Computed values

MACE-MPA-0+D3(BJ) (machine-learned potential) run on SrMnIn3 in Pm-3m, uniaxial strain ε = +1% along [001] finished: cell volume per atom = 26.4 Å³ per atom
PBEsol run on Zr2C in P-3m1 finished: cell volume per atom = 16.9 Å³ per atom
r2SCAN run on Cd2MgSSe2 in P-3m1 finished: cell volume per atom = 21.3 Å³ per atom
SevenNet-l3i5 (machine-learned potential) run on BaSr3Au4Sn4 in C2/m finished: cell volume per atom = 29.4 Å³ per atom
PBEsol run on Ir3Ru2 in I4/mmm finished: cell volume per atom = 13.8 Å³ per atom
PET-OMat-S (machine-learned potential) run on MoTiGaC in P-3m1 finished: cell volume per atom = 13.5 Å³ per atom
r2SCAN run on Cu4Zn2SiGeS8 in C2, uniaxial strain ε = +2% along [010] finished: cell volume per atom = 18.3 Å³ per atom
HSEsol+SOC run on Nb2TiTaC4 in P3m1 finished: cell volume per atom = 12.3 Å³ per atom
PBEsol run on NiSi2 in Pnnm finished: cell volume per atom = 13.4 Å³ per atom; vs expt.: NiSi2 (Fm-3m): volume = 13.17 Å³/atom (diffraction)
r2SCAN run on In2Ge2S7 in Fd-3m, at a pressure of 8 GPa finished: cell volume per atom = 18.9 Å³ per atom
r2SCAN run on Hf2TaB6 in P6/mmm finished: cell volume per atom = 9.6 Å³ per atom
SCC-DFTB (tight binding) run on 4H-Ag in P63/mmc finished: cell volume per atom = 19.3 Å³ per atom; vs expt.: volume = 18.04 Å³/atom (diffraction)
PBE+U run on Co2IrMoO8 in C2/m finished: cell volume per atom = 12.7 Å³ per atom
PET-OMat-S (machine-learned potential) run on GaSb3P3As in Pm finished: cell volume per atom = 23.6 Å³ per atom
PBEsol run on Al3BN3P in Cm finished: cell volume per atom = 11.2 Å³ per atom
optB86b-vdW run on PbHfO3 in P4mm finished: cell volume per atom = 14.2 Å³ per atom; vs expt.: PbHfO3 (Pbam): volume = 14.12 Å³/atom (diffraction)
PBEsol run on B4BiAsSb2 in Amm2, +0.8% (001) biaxial strain finished: cell volume per atom = 17.4 Å³ per atom
PBEsol run on Sc4Bi2PSe in P4/mmm finished: cell volume per atom = 22.7 Å³ per atom
rigid-ion Morse (force field) run on BaTi2O5 in Pnma finished: cell volume per atom = 13.8 Å³ per atom; vs expt.: BaTi2O5 (C2): volume = 12.70 Å³/atom (293 K, diffraction)
OFR2 run on Zr2Sn in Pnma finished: cell volume per atom = 21.9 Å³ per atom
PBEsol run on Ag2SiTe3 in Cm finished: cell volume per atom = 29.6 Å³ per atom
r2SCAN+D3(BJ) run on Mg2Al2S3Te2 in P-3m1 finished: cell volume per atom = 23.8 Å³ per atom
GFN1-xTB (tight binding) run on Nb in R-3m finished: cell volume per atom = 19.2 Å³ per atom; vs expt.: Nb (Im-3m): volume = 18.07 Å³/atom (diffraction)
r2SCAN run on PdFe6 in C2/m finished: cell volume per atom = 12.3 Å³ per atom